DFT results

r2SCAN meta-GGA run on Ag2LiO2 (P2/m) finished: largest atomic moment = 0.38 μB, magnetisation = 0.00 T, lead of parallel spins over the best other order = -15 meV per magnetic atom
r2SCAN+rVV10 run on PaO2I (P-3m1) finished: volume = 18.9 Å³/atom
r2SCAN+rVV10 run on SnRb2O2F2 (I4/mmm) finished: magnetic moment = 0.00 μB/atom
r2SCAN meta-GGA run on CdZr5 (P-62m) finished: formation energy = 0.00 eV/atom
r2SCAN+rVV10 run on ZrMg (P63/mmc) finished: volume = 22.4 Å³/atom
r2SCAN+rVV10 run on LiTeO2Br (P21/m) finished: volume = 17.1 Å³/atom
DFT (PBE) run on CdLuF5 (P63/mmc) finished: magnetic moment = 0.00 μB/atom
r2SCAN+U run on V2Pb4Na2O9 (C2) finished: density = 6.20 g/cm³, energy above competing phases = 160 meV/atom
r2SCAN meta-GGA run on Hg2Sr (Imma) finished: volume = 28.4 Å³/atom [measured: volume 26.81 Å³/atom (diffraction)]
r2SCAN meta-GGA run on CaEuPt2 (Cmcm) finished: formation energy = -0.96 eV/atom
r2SCAN+rVV10 run on Hg8O5Br2 (P1) finished: density = 10.05 g/cm³, cohesive energy = 1.91 eV/atom
HSE06 hybrid DFT run on AuBi2NdO4 (P4/mmm) (remark: 4f levels left out) finished: theoretical band gap = 1.22 eV
r2SCAN meta-GGA run on Sr4Ni2V2O11 (R32) finished: magnetic moment = 0.00 μB/atom
r2SCAN+rVV10 run on MoK2Br6 (P4/mnc) finished: volume = 30.2 Å³/atom
r2SCAN meta-GGA run on Ni2Mg3Cu2O8 (C2/m) finished: volume = 9.6 Å³/atom
r2SCAN meta-GGA run on NiCoSi (Pnma) finished: density = 7.58 g/cm³, energy above competing phases = 6 meV/atom, cohesive energy = 5.10 eV/atom, states at Fermi level = 0.53 per eV per atom
r2SCAN meta-GGA run on AgMn2LiSb2 (P4222) finished: volume = 22.7 Å³/atom
r2SCAN meta-GGA run on TiIrP (F-43m) finished: volume = 16.0 Å³/atom
r2SCAN+rVV10 run on Rb3As2I9 (P-3m1) finished: volume = 40.4 Å³/atom
r2SCAN meta-GGA run on MnMoB2 (I41md) finished: bulk modulus = 251 GPa
r2SCANh run on RuKO3 (P63/mmc) finished: magnetic moment = 0.00 μB/atom
r2SCAN+rVV10 run on CsRbPa2S6 (Fm-3m) finished: formation energy = -1.82 eV/atom
r2SCAN meta-GGA run on Li3Mn2SnAs (P4mm) finished: volume = 17.7 Å³/atom
r2SCAN+D4 run on HIO3 (P212121) finished: formation energy = -0.51 eV/atom [measured: formation enthalpy -230.1 kJ/mol (single crystal, 298 K)]